| crystal | space group | system | method | remark | result | experiment |
|---|---|---|---|---|---|---|
| ZrW | Cmmm | - | DFT-PBEsol | - | transverse wave speed cT in a polycrystalline solid 1.964 km s⁻¹; θD from the mean sound velocity 252.0 K | - |
| anatase (titanium dioxide) | - | +2% equibiaxial strain in (001) | PBEsol+D3(BJ) | - | lowest optical phonon frequency at Γ (imaginary shown as negative) 105.3 cm-1; mean clamped-ion dielectric constant 6.727; isotropically averaged refractive index n(λ → ∞) 2.594; signed birefringence (nε − nω) -0.099 | unstrained TiO2 (anatase, I41/amd): electronic permittivity = 6.25 (at 600 nm), refractive index = 2.6 (at 589 nm, single value), size of the birefringence = 0.073 (at 589 nm) |
| hexagonal Zr6TiTe2 | P-62m | - | MACE-MPA-0 (machine-learned potential) | - | lowest optical phonon frequency at Γ (imaginary shown as negative) 69.95 cm-1 | - |
| tetragonal AgPdSn | I4/mmm | - | DFT-PBEsol | - | E_f -0.3 eV per atom | - |
| cubic lead metastannate | Pm-3m | at the lattice parameters of PbTiO3 | HSE03 | - | theoretical minimum vertical band gap 3.902 eV | unstrained PbSnO3 (Fd-3m): band gap = 2.8 eV (powder, UV-vis diffuse reflectance) |
| orthorhombic HfSi2C3 | Imm2 | - | DFT-PBE | - | E_f 0.3 eV per atom | - |
| monoclinic ordered In0.75Al0.25Sb0.5As0.5 | C2 | - | MACE-MPA-0+D3(BJ) (machine-learned potential) | - | V/N 30 Å³/atom | - |
| cubic Cd3Ge | Fm-3m | - | MACE-MPA-0 (machine-learned potential) | - | V/N 23 Å³/atom | - |
| Ta2W3N5 | P-6m2 | +0.8% biaxial strain in the (0001) plane | TPSS | - | N(E) within ~0.2 eV of EF 0.364 states/eV per atom | - |
| L12 Ni3Pd | Pm-3m | - | DFT-r2SCAN | - | magnetic moment 0.7 μB per atom | Ni0.75Pd0.25 (alloy, Fm-3m): saturation moment per atom = 0.59 μB |
| CsFeHfF7 | Cmcm | - | PBE+U | - | E_f -3.5 eV per atom | - |
| monoclinic In2GeSiO7 | Cm | +3.6% equibiaxial strain in (001) | DFT-PBE | - | theoretical band gap 1.9 eV | - |
| KIn2Ga | F-43m | - | DFT-PBEsol | - | lowest optical phonon frequency at Γ (imaginary shown as negative) 61.40 cm-1 | - |
| orthorhombic TaSbO5 | Amm2 | - | DFT-r2SCAN | doubtful: it includes the strain energy of another functional's geometry | E_f -2.2 eV per atom | - |
| Cd3S2Te | I-4m2 | - | HSE03 | - | theoretical band gap 1.2 eV | - |
| tetragonal cesium sodium yttrium chloride | P4/mmm | P4/mmm ordering, 67% unlike pairs | DFT-PBEsol | - | V/N 30 Å³/atom | Cs2NaYCl6 (Fm-3m): volume = 30.97 Å³/atom (diffraction) |
| monoclinic zirconium silicate | P2/c | pressurized to 8 GPa | rigid-ion Morse (force field) | doubtful: it relaxed to a cell whose proportions differ from the given one's by over 8% | V/N 11 Å³/atom | ZrSiO4 (I41/amd) at ambient pressure: volume = 10.94 Å³/atom (diffraction) |
| rhombohedral NaLa2FeO6 | R-3 | -1% equibiaxial strain in (11-20) | DFT-PBEsol | - | V/N 12 Å³/atom | - |
| tetragonal Y3Si6N11 | P4bm | +0.5% equibiaxial strain in (001) | DFT-PBEsol | - | strain energy per atom 0.613 meV atom⁻¹; average in-plane stress (tensile positive) 1.806 GPa | - |
| tetragonal CoNiCu | I4mm | - | revPBE | - | magnetic moment 0.7 μB per atom | - |
| SnSi3 | Imm2 | - | DFT-PBEsol | - | V/N 23 Å³/atom | - |
| NaS | Pm-3m | - | TPSS | - | N(E) within ~0.2 eV of EF 0.921 states/eV per atom; avg. Fermi velocity vF 4.847 10⁵ m/s | - |
| tetragonal Sn3ZnS2Se2 | I4/mmm | - | LAK | doubtful: it includes the strain energy of another functional's geometry | E_f -0.3 eV per atom | - |
| W4Se5Te3 | P3m1 | -0.5% uniaxial strain along [1-100] | PBE+D3(BJ) | - | V/N 21 Å³/atom | - |
| GaSbSeTe2 | - | 2D slab | HSE03 | doubtful | ionization potential (IP) 4.9 eV | - |
| germanium diselenide | - | 2D slab, +1.6% equibiaxial in-plane strain | DFT-PBE | - | strain energy per atom 3.412 meV atom⁻¹; average in-plane stress (tensile positive) 1.237 N/m | - |
| AlNbAs2Br2 | - | sheet, -1.6% biaxial strain in its plane | DFT (LDA) | doubtful | CBM depth below vacuum 5.1 eV | - |
| tetragonal barium aluminum tantalate | P4/mmm | under +3.6% shear between [100] and [001] | HSE06@PBE | - | theoretical band gap 2.8 eV | - |
| MoAg | Cmmm | +2% uniaxial strain along [001] | DFT (LDA) | doubtful | avg. Fermi velocity vF 4.929 10⁵ m/s | - |
| trigonal ordered HgS0.5Se0.5 | P3m1 | - | DFT (LDA) | - | lowest optical phonon frequency at Γ (imaginary shown as negative) 21.95 cm-1 | - |
| face-centered cubic iridium | - | pressurized to 4 GPa | DFT-r2SCAN | - | cell parameter a 3.839 Å; D_calc 22.56 g/cm3; average nearest-neighbor distance ⟨dNN⟩ 2.715 Å; d_min(Ir–first shell) 2.715 Å; longest Ir bond length in the first coordination shell 2.715 Å; volumetric change -1.026 % | Ir (fcc, Fm-3m) at ambient pressure: a = 3.83 Å (298 K), density = 22.56 g/cm³ (293.15 K) |
| HfSiO4 | P-6m2 | - | DFT-r2SCAN | - | E_f -3.2 eV per atom | HfSiO4 (I41/amd): formation enthalpy = -2050 kJ/mol (powder, 298 K, drop solution calorimetry) |